Calculated properties

OFR2 predicts that gallium(III) arsenide (GaAs) has a V/N of 22.5 Å³/atom. Experiment gives GaAs (F-43m) a volume of 22.59 Å³/atom (diffraction).
PET-MAD-S 1.6 (machine-learned potential) predicts that trigonal Ga<sub>3</sub>NPSb in P3m1 has a V/N of 19.7 Å³/atom.
HSE06 predicts that rhombohedral Sc<sub>2</sub>Mn<sub>3</sub>Ir in R-3m (remark: doubtful: it relaxed to a cell whose proportions differ from the given one's by over 8%) has a V/N of 18.2 Å³/atom.
HISS gives tetragonal TiAgAl<sub>6</sub> in P4/mmm a V/N of 16.0 Å³/atom.
rev-vdW-DF2 predicts that B2 CoFe in Pm-3m (-1.2% biaxial strain in the (110) plane) has a V/N of 11.0 Å³/atom. Measurements on unstrained CoFe (Pm-3m) find a volume of 11.66 Å³/atom (diffraction).
PBEsol predicts that TiFe2Cr in P4/mmm has a V/N of 11.6 Å³/atom.
PET-OMat-S (machine-learned potential) predicts that trigonal InAl<sub>3</sub>P<sub>3</sub>Sb in P3m1 has a V/N of 24.4 Å³/atom.
MACE-MPA-0 (machine-learned potential) gives Ca8N2P2TeSe in Amm2 a V/N of 23.7 Å³/atom.
HSE06 predicts that Ta2Nb2CN in P3m1 (-1% biaxial strain in the (11-20) plane) has a V/N of 13.4 Å³/atom.
rVV10 predicts that CdI2-type hafnium diselenide has a V/N of 25.8 Å³/atom.
rVV10 predicts that monoclinic MgSbO<sub>2</sub>F in P2<sub>1</sub>/m has a V/N of 13.9 Å³/atom.
PET-MAD-S 1.6 (machine-learned potential) predicts that tetragonal ZnCu<sub>5</sub> in P4/mmm has a V/N of 11.8 Å³/atom.
LDA gives BaPtZn3 in I4mm a V/N of 19.9 Å³/atom.
r²SCAN gives monoclinic SrLi<sub>2</sub>GeS<sub>2</sub>Se<sub>2</sub> in C2 (under biaxial strain of -2% in the (001) plane) a V/N of 22.1 Å³/atom.
PBEsol predicts that orthorhombic InSc<sub>2</sub>Al<sub>2</sub>N<sub>5</sub> in Imm2 has a V/N of 12.8 Å³/atom.
r²SCAN predicts that 4H-Ag in P63/mmc (+1.2% uniaxial strain along [11-20]) has a V/N of 17.4 Å³/atom. Experimentally, unstrained Ag (P63/mmc) has a volume of 18.04 Å³/atom (diffraction).
PET-OMat-S (machine-learned potential) gives hexagonal lanthanum indate (LaInO<sub>3</sub>) in P6<sub>3</sub>/mmc (under biaxial strain of -1.2% in the (0001) plane) a V/N of 15.9 Å³/atom. Experimentally, unstrained LaInO3 (Pnma) has a volume of 13.97 Å³/atom (295 K, diffraction).
PBEsol predicts that ordered In0.25Ga0.25Al0.5P in R3m, No. 160 has a V/N of 21.5 Å³/atom.
r²SCAN predicts that monoclinic ordered MgAs<sub>0.5</sub>P<sub>1.5</sub> in C2 has a V/N of 22.2 Å³/atom.
PBEsol gives ordered MgS0.25Se0.25Te0.5 in Amm2, No. 38 a V/N of 28.5 Å³/atom.
LDA gives orthorhombic AlGa<sub>2</sub>NAs<sub>2</sub> in Imm2 (+2.25% [100] uniaxial strain) a V/N of 17.9 Å³/atom.
PBEsol predicts that rhombohedral CdGaAsS in R3m (under biaxial strain of -1% in the (0001) plane) has a V/N of 23.2 Å³/atom.
PET-OMat-S (machine-learned potential) predicts that orthorhombic ZrCu<sub>2</sub>Ni<sub>2</sub>Ga in Imm2 has a V/N of 13.5 Å³/atom.
HSE06 predicts that trigonal InGa<sub>5</sub>As<sub>3</sub>Sb<sub>3</sub> in P3m1 (under biaxial strain of +0.8% in the (0001) plane) has a V/N of 27.1 Å³/atom.
BEEF-vdW predicts that tetragonal NiPtAl<sub>2</sub> in P4/mmm has a V/N of 13.6 Å³/atom.
SevenNet-0 (machine-learned potential) predicts that NiAs-type titanium(II) sulfide has a V/N of 14.9 Å³/atom. As measured, it has a volume of 15.18 Å³/atom (diffraction).
PET-MAD-S 1.6 (machine-learned potential) gives monoclinic LaNbS<sub>4</sub> in P2/c a V/N of 23.6 Å³/atom.
HSE06 predicts that Hf2TaNi in P4/mmm has a V/N of 18.1 Å³/atom.
PET-OMAD-S (machine-learned potential) gives SrMgGe in Pnma a V/N of 25.1 Å³/atom.
r²SCAN gives WIr2Si2 in P-3m1 a V/N of 14.8 Å³/atom.
HISS gives monoclinic GaB<sub>4</sub>As<sub>5</sub> in Cm a V/N of 15.0 Å³/atom.
AM05 predicts that monoclinic ordered InP<sub>0.6</sub>As<sub>0.4</sub> in C2 has a V/N of 26.6 Å³/atom.